Computed values

* In₂CaS₄ in R3m: DFT-LDA volume 24.8 Å³/atom [measured: In2CaS4 (Fd-3m): volume 22.33 Å³/atom (diffraction)]